DFT results

With DFT (PBEsol), we obtain for Al substituting for Sn (site 2 of 2) in SnSi2Ge3 [P1] (1 in 4) a cell length a of 3.971 angstrom, a b-axis length of 7.067 angstrom, a cell parameter along the c axis of 10.70 angstrom, a ⟨d⟩ from the doped site to its 4 NNs of 2.452 angstrom and a relative change in mean atomic volume of -1.848 %.

Calculations on a neutral germanium-on-zirconium antisite (site 2 of 2) in Ge1 O8 Si1 Zr2 [C2, #5] (24-site supercell, all Δμ = 0 relative to the elemental phases) with DFT (PBEsol) (remark: doubtful: it relaxed to a cell whose proportions differ from the given one's by over 8%) yield a ΔEf of 7.47 eV.

Calculations on a neutral Si vacancy (site 3 of 4) in SnSi4Ge5 [Cm] (30-atom cell, from the pure elements) with PW91 (remark: doubtful: it includes the strain energy of another functional's geometry) yield a ΔEf of 2.13 eV.

Calculations on Cd2TeSe [R3m] with PET-OMat-S (machine-learned potential) yield a mean atomic volume of 33.1 Å^3/atom.

Calculations on WSO2 [P4/mmm] with DFT (LDA) yield a calculated bandgap energy of 0.00 eV.

Calculations on the neutral oxygen vacancy (3-fold site) in baddeleyite-type HfO₂ (24-atom supercell, O-rich conditions) with SevenNet-l3i5 (machine-learned potential) yield a ΔEf of 6.99 eV.

With DFT (PBEsol), we obtain for the neutral oxygen vacancy (next to 5 Mg and 1 Zn) in Mg₂ZnO₃ (magnesium zinc oxide) [P2₁/m, #11] (24-atom simulation cell) an average outward relaxation of the first-neighbor shell around the defect of -0.019 angstrom and a largest displacement of a host atom of 0.486 angstrom.

With revPBE, we obtain for an yttrium atom occupying a calcium lattice site (4-fold site) in orthorhombic Ca₂Sn (substituted fraction x = 1/16) a calculated energy gap between occupied and unoccupied states of 0.000 eV.

Calculations on a (100)-oriented surface of HfPtSi₂ (hafnium platinum silicide) [Pmn2₁, #31] (thickness t = 6.2 Å) with DFT (PBE) yield a DOS within ~0.2 eV of EF of 0.442 states/eV per atom.

With HSE06@PBE, we obtain for a sheet of CdI2-type MgI2 [P-3m1] (2 layers) a calculated direct band gap of 4.921 eV.

With DFT (PBEsol), we obtain for the (100) surface of Ga2PAs [P-4m2] (5.9 Å film) an electron affinity χ of 4.97 eV.

With DFT (PBE), we obtain for the (100) Al5 As4 P1 surface [Imm2, #44] (thickness t = 4.0 Å) an electron affinity χ of 3.67 eV.

With DFT (PBE), we obtain for the (11-20) surface of NbSiC2 [R3m] (9.6 Å film) a work function φ of 3.94 eV.

With hybrid DFT (HSE06), we obtain for a freestanding sheet of Sb2 Te3 [R3̄m, #166] (3 monolayers) a calculated bandgap energy of 0.43 eV. Experiment gives bulk Sb2 Te3 (tetradymite, R-3m) a band gap of 0.3 eV (298 K).

With DFT (PBE), we obtain for the (100) surface of SnSb [I-4m2] (8.9 Å film) a surface energy γ of 0.29 J m⁻².

Calculations on Ge1 Sb2 Te4 [R3m, #160] with DFT (LDA) yield a mean atomic volume of 29.9 Å^3/atom.

Calculations on V [Im3̄m, #229] with DFT (PBEsol) yield a DOS within ~0.4 eV of EF of 1.583 states/eV per atom.

With optB86b-vdW, we obtain for the (010) surface of MnP-type PdGe [Pnma] (3.5 Å film) a DOS within ~0.4 eV of EF of 0.574 states/eV per atom.

Calculations on the (110) surface of ScInN2 [P4/mmm] (4.6 Å film) with WC yield a surface energy γ of 1.08 J m⁻².

With DFT (PBE), we obtain for intermetallic Ag₂CuAl₂ [Immm, #71] a compression modulus of 97 GPa.

Calculations on V substituting for Ti (site 7 of 7) in HfTi7Si8 [Pm] (1 in 14) with SevenNet-l3i5 (machine-learned potential) yield a substitution energy E_sub of 0.72 eV.

Calculations on the (100) D023 ZrAl₃ surface [I4/mmm, #139] (thickness t = 10.0 Å) with DFT (PBE) (remark: doubtful: it includes the strain energy of another functional's geometry) yield a surface energy γ of 1.74 J m⁻².

Calculations on TiPtSi (titanium platinum silicide) [F4̄3m, #216] with PET-MAD-S 1.6 (machine-learned potential) yield a mean atomic volume of 16.8 Å^3/atom.

Calculations on Au₃InGa₂Sb₂ (gold indium gallium antimonide) [Pmm2, #25] with DFT (PBE) yield a DOS within ~0.4 eV of EF of 0.377 states/eV per atom and an alloy formation enthalpy from the Pmm2 parent compounds Au₃In₃Sb₂ and Au₃Ga₃Sb₂ of 0.210 meV/atom.

Calculations on AuCl (gold chloride) [I4₁/amd, #141] with DFT (PBEsol) yield a cell length a of 6.851 angstrom, a cell parameter along the c axis of 8.429 angstrom, a mass density of 7.804 g/cm³, an average nearest-neighbor distance ⟨dNN⟩ of 2.289 angstrom and an average distance d_avg from Cl to the 2 nearest atoms of 2.289 angstrom. In experiments on it, a = 6.734, c = 8.674 Å (single crystal) and the density is 7.8 g/cm³ (293 K, pycnometry).

With PET-MAD-S 1.6+D3(BJ) (machine-learned potential), we obtain for 3R-MoS2 [R3m] a GH of 40.71 GPa, a Hill-averaged Young's modulus of 99.55 GPa, a second-order elastic constant C11 of 241.6 GPa, a second-order elastic constant C12 of 72.13 GPa, a second-order elastic constant C13 of 7.65 GPa and a second-order elastic constant C33 of 50.43 GPa. When MoS2 (R3m) is measured, the C33 is 48.32 GPa (3-layer polytype, Raman interlayer breathing modes). When MoS2 (phase not stated) is measured, the Young's modulus is 270 GPa (single and few-layer).

Calculations on a neutral antimony-on-tellurium antisite (site 3 of 6) in a sheet of Bi1 Sb3 Te6 (20-atom simulation cell) with DFT (PBEsol) yield a calculated widest DOS gap near the Fermi level EF of 0.561 eV and a calculated energy gap between occupied and unoccupied states of 0.000 eV.

With hybrid DFT (HSE06), we obtain for the (0001) β-Si₃N₄ surface (thickness t = 7.3 Å) an electron affinity χ of 3.36 eV. In the lab, Si3N4 (amorphous) shows an electron affinity of 2 eV.

Calculations on intermetallic CaPt₅ [P6/mmm, #191] with DFT (r2SCAN) yield a DOS within ~0.4 eV of EF of 0.613 states/eV per atom.

With DFT (PBE), we obtain for a neutral tin-on-zirconium antisite in ZrSnSe₄ (zirconium tin selenide) [P3̄m1, #164] (24-site supercell, all Δμ = 0 relative to the elemental phases) (remark: doubtful: it includes the strain energy of another functional's geometry) a ΔEf of 3.60 eV.

With revPBE, we obtain for a neutral hydrogen interstitial defect in fcc Ti (27-site supercell, all Δμ = 0 relative to the elemental phases) (remark: doubtful: it includes the strain energy of another functional's geometry) a ΔEf of -0.46 eV.

With PBEsol+D3(BJ), we obtain for CaF₂ (calcium fluoride) [Pnma, #62] (remark: doubtful: it includes the strain energy of another functional's geometry) an E_form of -3.97 eV per atom. In the lab, CaF2 (fluorite, Fm-3m) shows a formation enthalpy of -1219.6 kJ/mol (298.15 K).